{"formula": "Mn3PtNi8", "sg": "P4/mmm", "case": "+2.4% biaxial strain in the (001) plane", "xc": "DFT-PBE", "unit cell dimension a [Å]": 3.717, "c-axis length [Å]": 10.47, "calculated density [g/cm3]": 9.519, "mean nearest-neighbour (NN) spacing [Å]": 2.533, "shortest bond length from Ni to its first coordination sphere [Å]": 2.515, "longest Ni–neighbour distance in the first coordination sphere [Å]": 2.628}
{"formula": "β-MoB", "sg": "Cmcm", "case": "at 10 GPa", "xc": "DFT-r2SCAN", "unit cell dimension a [Å]": 3.118, "lattice parameter b [Å]": 8.425, "c-axis length [Å]": 3.056, "calculated density [g/cm3]": 8.835, "mean nearest-neighbour (NN) spacing [Å]": 2.064, "shortest bond length from B to its first coordination sphere [Å]": 1.830, "measured": "MoB (Cmcm): a = 3.142, b = 8.496, c = 3.072 Å (on the paper's own axes); MoB (β, Cmcm) at ambient pressure: density 8.4 g/cm³"}
{"formula": "Fe3CoPt3Ni5", "sg": "Pmmm", "xc": "DFT-PBEsol", "unit cell dimension a [Å]": 3.635, "lattice parameter b [Å]": 3.654, "c-axis length [Å]": 10.79, "calculated density [g/cm3]": 12.80, "mean nearest-neighbour (NN) spacing [Å]": 2.512}
{"formula": "Mn₂NiZn", "sg": "P4/mmm, tetragonal", "xc": "DFT-PBEsol", "unit cell dimension a [Å]": 2.898, "c-axis length [Å]": 5.872, "calculated density [g/cm3]": 7.880, "mean nearest-neighbour (NN) spacing [Å]": 2.500}